Q: What does DFT (PBE) give for tetragonal beryllium zinc oxide BeZnO<sub>2</sub>(110) surface (#122) (slab thickness = 9.1 Å)?
A: The calculated E<sub>gap</sub> is 2.7 eV.

Q: What does WC give for tetragonal Ag-Al compound AgAl(001) surface (#141) (slab thickness = 8.4 Å)?
A: The calculated E<sub>gap</sub> is 0.0 eV.

Experimentally, bulk In2S3 (beta, tetragonal, I41/amd) has a band gap of 2.0 eV (single crystal, optical absorption).
Q: What does DFT (PBEsol) give for the (0001) surface of In2S3 (R-3c) (11.7 Å film)?
A: The calculated E<sub>gap</sub> is 0.8 eV.

Measurements on bulk In (I4/mmm) find a band gap of 0 eV (a metal, no gap).
Q: What does DFT (PBE) give for the (001) surface of In (I4/mmm) (6.9 Å film)?
A: The calculated E<sub>gap</sub> is 0.0 eV.

Q: What does DFT-LDA give for orthorhombic Al<sub>2</sub>CoNiRh<sub>2</sub>Ti<sub>2</sub> (#65)?
A: The calculated E<sub>gap</sub> is 0.0 eV.

Q: What does DFT (PBEsol) give for orthorhombic magnesium zinc oxide Mg<sub>5</sub>ZnO<sub>6</sub>(010) surface (#65) (slab thickness = 12.7 Å)?
A: The calculated E<sub>gap</sub> is 2.4 eV.

Q: What does HSE06 hybrid DFT give for a film, in (001) orientation, of scandium tin oxide Sc<sub>2</sub>SnO<sub>5</sub> (~10 Å thick, indexed on the ordered crystal's axes)?
A: The calculated E<sub>gap</sub> is 4.8 eV.

Task: estimate the HSE06@PBE result for rhombohedral yttrium aluminum oxide YAlO<sub>3</sub> (#155).
Answer: calculated E<sub>gap</sub> 5.9 eV

As measured, SnS (Pnma) has a band gap of 1.1 eV (orthorhombic, approximate).
Q: What does PBE0@PBE give for orthorhombic tin sulfide SnS (#62)?
A: The calculated E<sub>gap</sub> is 1.6 eV.

When SSeW (P3m1) is measured, the optical gap is 1.84 eV (film, 1 layer, photoluminescence band centre).
Q: What does HSE06@PBE give for a nanosheet of trigonal SSeW (#164) (layer count 2)?
A: The calculated E<sub>gap</sub> is 1.6 eV.

As measured, bulk HfO2 (amorphous) has a band gap of 5.7 eV (electron energy loss spectroscopy).
Q: What does HSE06@PBE give for rutile HfO<sub>2</sub>(001) surface (#136) (slab thickness = 6.4 Å)?
A: The calculated E<sub>gap</sub> is 5.8 eV.

Q: What does DFT-LDA give for monoclinic manganese zinc fluoride Mn<sub>3</sub>ZnF<sub>8</sub> (#10)?
A: The calculated E<sub>gap</sub> is 0.7 eV.

Q: What does HSE06 hybrid DFT give for a film, in (0001) orientation, of Sb (thickness ~11 Å, Sn replacing the outermost Sb atoms)?
A: The calculated E<sub>gap</sub> is 0.0 eV.

In the lab, bulk Mo2C (alpha-Mo2C, orthorhombic, Pbcn) shows a band gap of 0 eV (a metal, no gap).
Task: estimate the revPBE result for orthorhombic molybdenum carbide Mo<sub>2</sub>C(010) surface (#60) (slab thickness = 6.1 Å).
Answer: calculated E<sub>gap</sub> 0.0 eV

Task: estimate the r2SCAN meta-GGA result for cubic Ni-Cu-Al compound NiCu<sub>2</sub>Al(110) surface (#216) (slab thickness = 8.1 Å).
Answer: calculated E<sub>gap</sub> 0.0 eV

Q: What does DFT (PBE) give for orthorhombic ordered Hf<sub>0.25</sub>Zr<sub>0.75</sub>O<sub>2</sub>(010) surface (#71) (slab thickness = 3.5 Å)?
A: The calculated E<sub>gap</sub> is 0.0 eV.

Q: What does PBE0@PBE give for orthorhombic Cd<sub>2</sub>SeTe<sub>2</sub>Zn(010) surface (#44) (slab thickness = 6.5 Å)?
A: The calculated E<sub>gap</sub> is 2.7 eV.

Q: What does HSE06@PBE give for a nanosheet of monoclinic ordered SnS<sub>1.5</sub>Se<sub>0.5</sub> (#8) (layer count 1)?
A: The calculated E<sub>gap</sub> is 1.9 eV.

Experimentally, bulk CuZn (Pm-3m) has a band gap of 0 eV (metallic, no gap).
Task: estimate the DFT (PBE) result for the (110) face of β-brass (CuZn) (#221) (slab thickness = 8.4 Å).
Answer: calculated E<sub>gap</sub> 0.0 eV

Task: estimate the HSE06 hybrid DFT result for trigonal Cd<sub>2</sub>HgS<sub>2</sub>Se(11-20) surface (#156) (slab thickness = 4.3 Å).
Answer: calculated E<sub>gap</sub> 2.6 eV

Task: estimate the HSEsol result for trigonal As<sub>2</sub>Ga<sub>3</sub>Sb (#156).
Answer: calculated E<sub>gap</sub> 0.0 eV

Task: estimate the PBE+D3 result for a nanosheet of tetragonal ordered CuS<sub>0.5</sub>Te<sub>0.5</sub> (#99) (layer count 3).
Answer: calculated E<sub>gap</sub> 0.0 eV

As measured, bulk PS3Zn (C2/m) has an optical gap of 3.4 eV.
Q: What does r2SCAN+D3(BJ) give for a nanosheet of monoclinic PS<sub>3</sub>Zn (#12) (layer count 1)?
A: The calculated E<sub>gap</sub> is 2.8 eV.

Measurements on S2Sn (P-3m1) find a band gap of 2.27 eV (monolayer).
Task: estimate the HSE06@PBE result for a nanosheet of berndtite (S<sub>2</sub>Sn) (#164) (layer count 2).
Answer: calculated E<sub>gap</sub> 2.3 eV

In experiments on AlGaO3 (alloy, R-3c), the band gap is 6.45 eV (film, XPS energy-loss onset).
Q: What does DFT (PBE) give for rhombohedral aluminum gallium oxide AlGaO<sub>3</sub> (#161)?
A: The calculated E<sub>gap</sub> is 4.2 eV.

Q: What does DFT-LDA give for orthorhombic Cd<sub>2</sub>O<sub>8</sub>SSe (#38)?
A: The calculated E<sub>gap</sub> is 1.8 eV.

Q: What does DFT (PBE) give for orthorhombic AsFeSb(100) surface (#31) (slab thickness = 4.5 Å) (remark: doubtful)?
A: The calculated E<sub>gap</sub> is 0.0 eV.

In experiments on Al2CdS4 (I-4), the band gap is 3.82 eV (single crystal, 295 K, transmittance and reflectance).
Task: estimate the HSE06@PBE result for spinel Al<sub>2</sub>CdS<sub>4</sub> (#227).
Answer: calculated E<sub>gap</sub> 3.5 eV

Q: What does HSE06@PBE give for the (010) surface of Ga4AlPAs4 (Cm) (6.0 Å film)?
A: The calculated E<sub>gap</sub> is 0.9 eV.

Measurements on bulk SrAlSi (phase not stated) find a band gap of 0 eV (a metal, no gap).
Q: What does DFT (PBEsol) give for the (11-20) surface of SrAlSi (P-6m2) (10.6 Å film)?
A: The calculated E<sub>gap</sub> is 0.0 eV.

Q: What does DFT (PBE) give for a film, in (110) orientation, of Li-Pd-Sn compound LiPd<sub>2</sub>Sn (thickness ~9 Å, Zn replacing the outermost Sn atoms)?
A: The calculated E<sub>gap</sub> is 0.0 eV.

Task: estimate the DFT (PBEsol) result for tetragonal GeSbTi(100) surface (#129) (slab thickness = 9.2 Å).
Answer: calculated E<sub>gap</sub> 0.0 eV